orthorhombic K2NaLiZn2S4 (C222, No. 21) by r2SCAN (remark: without LO-TO splitting) => highest phonon wavenumber at q = 0 (without LO–TO splitting) 447 cm^-1
monoclinic Hg3ZnTe4 (Pm, No. 6), -3.6% uniaxial strain along [100] by Stillinger-Weber (force field) (remark: without LO-TO splitting) => highest phonon wavenumber at q = 0 (without LO–TO splitting) 257 cm^-1
Cd2In3AlO8 (R-3m) by r2SCAN (remark: without LO-TO splitting) => highest phonon wavenumber at q = 0 (without LO–TO splitting) 634 cm^-1
rock-salt indium(III) arsenide, -3% uniaxial strain along [110] by r2SCAN (remark: without LO-TO splitting) => highest phonon wavenumber at q = 0 (without LO–TO splitting) 126 cm^-1 [expt.: unstrained InAs (F-43m): highest zone-centre phonon = 214.8 cm⁻¹]